Computed values

1. scandium niobium oxide ScNbO4 [Cmc21, no. 36], +2.4% biaxial strain in the (001) plane: PET-MAD-S 1.6 (machine-learned potential) (remark: without LO-TO splitting) highest zone-center phonon 914 cm⁻¹
2. VNO2F6 [Cmmm]: rVV10 (remark: without LO-TO splitting) highest zone-center phonon 2319 cm⁻¹
3. LaCuSeTe [R-3m, no. 166]: r²SCAN (remark: without LO-TO splitting) highest zone-center phonon 184 cm⁻¹
4. zinc sulfide ZnS [P63mc, no. 186], at 5 GPa: r²SCAN (remark: without LO-TO splitting) highest zone-center phonon 366 cm⁻¹; vs measured: ZnS (F-43m) at ambient pressure: highest zone-centre phonon 278 cm⁻¹ (at 16 K, by Raman scattering)
5. cadmium mercury telluride Cd2Hg3Te5 [R3m, no. 160]: SevenNet-l3i5 (machine-learned potential) (remark: without LO-TO splitting) highest zone-center phonon 138 cm⁻¹
6. Ba-La-Fe compound BaLa2Fe [R3m, no. 160]: GGA-PBEsol (remark: without LO-TO splitting) highest zone-center phonon 122 cm⁻¹
7. Al6P4AsSb [P3m1]: GGA-PBEsol (remark: without LO-TO splitting) highest zone-center phonon 452 cm⁻¹
8. Zr4Si2CN [P-3m1], -2.25% biaxial strain in the (0001) plane, other dimensions held: GGA-PBEsol (remark: without LO-TO splitting) highest zone-center phonon 609 cm⁻¹
9. vacancy-ordered double perovskite Rb2SnCl6, -1% uniaxial strain along [001]: r²SCAN (remark: without LO-TO splitting) highest zone-center phonon 309 cm⁻¹; vs measured: Rb2SnCl6 (Fm-3m): highest zone-centre phonon 318 cm⁻¹ (at room temperature, by Raman spectroscopy, on small crystals)
10. bismuth scandium fluoride BiScF6 [R-3, no. 148]: r²SCAN (remark: doubtful; without LO-TO splitting) highest zone-center phonon 598 cm⁻¹
11. magnesium mercury zinc oxide Mg2HgZn3O6 [P3m1, no. 156]: r²SCAN (remark: without LO-TO splitting) highest zone-center phonon 639 cm⁻¹
12. strontium lutetium oxide SrLuO4 [Cm, no. 8]: HSE (remark: doubtful: a missing or small moment may come from starting with too little spin, or none; without LO-TO splitting) highest zone-center phonon 1224 cm⁻¹
13. W-Mn compound W3Mn [Cmmm, no. 65]: SevenNet-l3i5 (machine-learned potential) (remark: doubtful: it relaxed to a cell whose proportions differ from the given one's by over 8%; without LO-TO splitting) highest zone-center phonon 233 cm⁻¹
14. Zn2GaNO2 [Cmc21, no. 36]: MACE-MPA-0 (machine-learned potential) (remark: without LO-TO splitting) highest zone-center phonon 656 cm⁻¹
15. Ba2H3I [P-3m1, no. 164]: r²SCAN (remark: without LO-TO splitting) highest zone-center phonon 867 cm⁻¹
16. tungsten titanium molybdenum sulfide WTiMo2S8 [P-6m2, no. 187]: HSE06+D3(BJ) (remark: without LO-TO splitting) highest zone-center phonon 496 cm⁻¹